Calculated properties

Crystal & Space group & System & Theory & Result & observed \\
\hline
monoclinic SrPtH₄ & #15 & - & r2SCAN+rVV10 & mass density 6.63 g/cm3; energy relative to the most stable decomposition products -29 meV atom⁻¹; cohesive energy of the solid 3.53 eV/atom & - \\
tetragonal MgAl₂Te₄ & #121 & - & r2SCAN+rVV10 & bulk modulus B0 34 GPa & - \\
orthorhombic TcCo & #51 & - & DFT (r2SCAN) & cell volume per atom 12.3 Å³/atom & - \\
orthorhombic SrIrO₃ (130) & #63 & - & DFT (r2SCAN) & work function Φ 3.33 eV & SrIrO3 (orthorhombic perovskite, Pnma): work function = 5.3 eV (film, XPS secondary electron cut-off) \\
hexagonal ZnBe₃Se₄ & #186 & carriers: holes & a model fitted to full electron-phonon transport (PBEsol, on bands fitted to HSE06's, with spin-orbit coupling) & p-type PF_max (averaged over directions, model fitted to full electron-phonon matrix elements) 8.2 μW/(cm K²) & - \\
LaAlF6 & R-3m & - & HSE06, on the structure from r2SCAN, of the electrons alone, at long wavelengths & HSE06-calculated refractive-index anisotropy Δn 0.015; refractive index from the HSE06 hybrid functional 1.548 & - \\
triclinic Zn₁₁SiSb₉As & #1 & - & DFT (r2SCAN) & formation energy from the elements -0.04 eV/atom & - \\
rhombohedral Co₃Ni₄CuSi₁₆ (10-11) & #166 & no spin & DFT (r2SCAN) & γ_surf 1.28 J/m^2 & - \\
Y3Ag3Sb4 & I-43d & - & r2SCAN+rVV10 & modulus of elasticity in shear 39 GPa; elastic modulus 101 GPa & - \\
TaWSi4 & P4/mmm & - & r2SCAN, with independent particles & k_film(365 nm) 2.39; refractive index n of the film at 365 nm 3.96 & - \\
cubic Ti₃Rh₂SnO & #227 & - & DFT (PBEsol) & net magnetic moment μ 0.00 μB per atom & - \\
β-Y₂Si₂O₇ & #12 & - & DFT (r2SCAN) & ε∞ (r2SCAN) 3.06 & - \\